First-principles data

We ran PBEsol on Bi4 O7 (space group P-1) (-2% biaxial strain in the (001) plane) (remark: without LO-TO splitting) and found that its highest zone-center phonon is 629 cm⁻¹.

When Ca2 Ge1 P4 Sn1 (space group I-4) is calculated with r2SCAN, the lowest optical phonon at the zone centre (negative if imaginary) is 64.11 cm⁻¹.

We ran HSE06 on Al1 Te3 Y1 (space group P21/m) (remark: doubtful) and found that its hole mass (harmonic mean over directions) is 0.511 m_e.

When YAlCO (space group P63mc) is calculated with LDA, the hole mass (harmonic mean over directions) is 0.660 m_e.

When Hg2 Mg2 Se3 Te1 (space group Cm) is calculated with PBEsol, the electron effective mass is 0.07 electron masses.

Measurements on H2 (P63/mmc) at ambient pressure find a highest zone-centre phonon of 4150 cm⁻¹ (coherent Raman spectroscopy of the Q1(0) vibron). We ran HSE06+D3 on hydrogen (space group Pa-3) (at 4 GPa) (remark: without LO-TO splitting) and found that its highest zone-center phonon is 4385 cm⁻¹.

Experiment gives Ca3Al2O6 (Pm-3m) a volume of 13.43 Å³/atom (diffraction). We ran LDA on tricalcium aluminate (space group I4/mmm) and found that its volume is 11 Å³ per atom.

Experimentally, Ga0.75Al0.25N (alloy, P63mc) has a band gap of 3.95 eV (film, 106 nm, 300 K, spectroscopic ellipsometry). When ordered Ga0.75Al0.25N (space group P-43m) (+1.6% uniaxial strain along [001], other dimensions held) is calculated with DD-RSH-CAM, the calculated band gap is 3.9 eV.

When Li1 O6 Sc1 Sn2 (space group R3) is calculated with PBEsol, the elastic constant C44 is 76.38 GPa, the highest zone-centre vibration of the computed cell is 671.1 cm⁻¹, the Poisson's ratio (Hill average) is 0.278, the longitudinal speed of sound in a polycrystal is 6.572 km/s, the transverse speed of sound in a polycrystal is 3.646 km/s and the elastic Debye temperature is 536.0 K.

When Cu1 Hf1 Pt1 Si2 (space group I-4m2) is calculated with PBEsol (remark: without LO-TO splitting), the highest zone-center phonon is 556 cm⁻¹.

We ran HSE06 on Al2Si2SO5 (space group Cm) and found that its formation energy is -2.4 eV per atom.

We ran vdW-DF3-opt2 on Ag2 Na1 Rb1 Te2 (space group P-3m1) and found that its lowest optical phonon at the zone centre (negative if imaginary) is 32.93 cm⁻¹.

We ran rVV10 on W4Se5Te3 (space group P3m1) (+3% uniaxial strain along [1-100]) and found that its energy relative to the unstrained cell is 8.901 meV/atom and its uniaxial stress, positive in tension is 4.001 GPa.

We ran PBEsol on Ag1 Sb1 Sr1 (space group P63/mmc) and found that its lowest optical phonon at the zone centre (negative if imaginary) is 29.99 cm⁻¹.

We ran r2SCAN on Hg1 Na2 Te2 (space group P21/m) (on the lattice of In2HgTe2) and found that its lowest optical phonon at the zone centre (negative if imaginary) is -118.1 cm⁻¹.

We ran PBEsol on Sr2Ga3Al4Si (space group P-4m2) and found that its density of states within about 0.2 eV of the Fermi level is 0.241 states/eV per atom.

When AgHg2GaSe4 (space group I-42m) is calculated with r2SCAN (remark: doubtful), the mean lattice thermal conductivity at 300 K is 0.421 W/(m K), the lattice thermal conductivity across the c axis at 300 K is 0.449 W/(m K), the lattice thermal conductivity along the c axis at 300 K is 0.366 W/(m K) and the mean lattice thermal conductivity at 300 K with a single isotope of each element is 0.423 W/(m K).

We ran PBEsol+SOC on Al1 Ga2 Ti1 (space group I-4m2) and found that its density of states within about 0.2 eV of the Fermi level is 0.368 states/eV per atom and its mean Fermi velocity is 5.428 10⁵ m/s.

When AlGaTe3 (space group Cc) (+2% biaxial strain in the (100) plane) is calculated with HSE06, the lattice constant a is 7.404 Å, the lattice constant b is 12.91 Å, the lattice constant c is 7.573 Å, the density is 4.743 g/cm³, the mean distance to the nearest neighbour is 2.604 Å and the shortest distance from Te to its first shell of neighbours is 2.561 Å.

We ran r²SCAN+rVV10 on Rh1 Sb1 V1 (space group F-43m) (at 2.5 GPa) and found that its density of states within about 0.2 eV of the Fermi level is 0.684 states/eV per atom, its mean Fermi velocity is 2.003 10⁵ m/s, its spin polarisation near the Fermi level is 99.89 % and its largest spin moment on one atom is 1.236 μB.

When Au2 Rh1 Sc1 (space group P4/mmm) is calculated with LDA (remark: doubtful), the mean Fermi velocity is 4.039 10⁵ m/s.

When Al1 N4 Sc2 Y1 (space group Pm) is calculated with HSE06, the calculated smallest direct gap is 3.272 eV.

We ran LDA on Ga1 Mg2 N4 Sb1 (space group Pmn21) and found that its electron effective mass is 0.17 electron masses.

When ordered GeSe0.8Te0.2 (space group I4/mmm) is calculated with PBEsol, the volume is 22 Å³ per atom.